CHGNet 0.3.0 (machine-learned potential) predicts that Sr2HfZrO6 (I4/m) (-1% biaxial strain in the (001) plane) has a volume of 13.9 Å³/atom.

SevenNet-0 (machine-learned potential) predicts that SnZrSr2O6 (C2/m) has a volume of 14.1 Å³/atom.

SCC-DFTB (tight binding) gives c-elemental silicon a G_VRH of 61.96 GPa, a polycrystalline Young's modulus (Hill) of 153.4 GPa, an E − E_lonsdaleite of -9.98 meV/atom, a Poisson's ratio (Hill) of 0.238 and a Vickers hardness predicted by an empirical model of 9.355 GPa. In the lab, it shows a shear modulus of 68.9 GPa, a Young's modulus of 169 GPa (single crystal, bulk crystal), a Poisson's ratio of 0.28 (cubic) and a Knoop hardness of 1150 kgf/mm², or 11.28 GPa (diamond, 300 K).

DFT (PBE) gives sulphur (S) (P3221) a hole eff. mass (directional harmonic avg.) of 1.924 m₀.

DFT (PBEsol) predicts that InSc4N5 (Immm) (+3% biaxial strain parallel to (001)) has an energy relative to the unstrained structure of 27.26 meV/atom and a mean in-plane stress (negative in compression) of 12.39 GPa.

PET-OMat-S (machine-learned potential) predicts that Co6WMo (P-6m2) has a bulk modulus of 242 GPa.

optB88-vdW predicts that HfTaC2 (R-3m) has a formation energy of -0.94 eV per atom.

DFT-LDA predicts that Ni12FeMn3 (P4/mmm) (+3% biaxial strain parallel to (001)) has a net spin moment of 1.07 Bohr magnetons per atom.

DFT (PBEsol) gives MoGe2 (Pnma) (-3% biaxial strain in the (001) plane) a near-Fermi-level density of states (DOS, window half-width ≈ 0.4 eV) of 0.148 states/eV per atom, an energy relative to the unstrained structure of 34.73 meV/atom and a mean in-plane stress (negative in compression) of -12.41 GPa.

PET-OMat-S (machine-learned potential) predicts that InAgTi2 (P4mm) (uniaxial strain ∥ [100]: +2%, transverse dimensions constant) (remark: without LO-TO splitting) has a highest-frequency Γ mode without LO–TO splitting of 266 cm-1.

DFT (PBEsol) predicts that MoZrN2 (P-6m2) (+0.5% biaxial strain parallel to (0001)) has a near-Fermi-level density of states (DOS, window half-width ≈ 0.2 eV) of 0.260 states/eV per atom, a mean Fermi velocity ⟨vF⟩ of 2.491 10⁵ m/s, an energy relative to the unstrained structure of 0.832 meV/atom and a mean in-plane stress (negative in compression) of 2.952 GPa.

PET-OMAD-S+D3(BJ) (machine-learned potential) gives chalcopyrite AGS a volume of 20.3 Å³/atom. In experiments on it, the volume is 21.15 Å³/atom (diffraction).

B3LYP predicts that AlYSc2N4 (Cm) has a computed band-gap energy of 1.90 eV.

DFT (PBEsol) predicts that SnTiBa2O6 (P4/mmm) (-1.5% biaxial strain parallel to (110)) has an a of 5.720 Å, a lattice parameter c of 4.012 Å, a mass density of 6.800 g cm⁻³, an average nearest-neighbor distance of 2.149 Å, a d_min(Sn–first shell) of 2.006 Å and a longest Sn bond length in the first coordination shell of 2.103 Å.

DFT-LDA predicts that Cd2SSe (P3m1) has a bulk modulus of 68 GPa.

revTPSS gives KSbF6 (P42/mcm) (at 5 GPa) a me* of 0.90 m₀.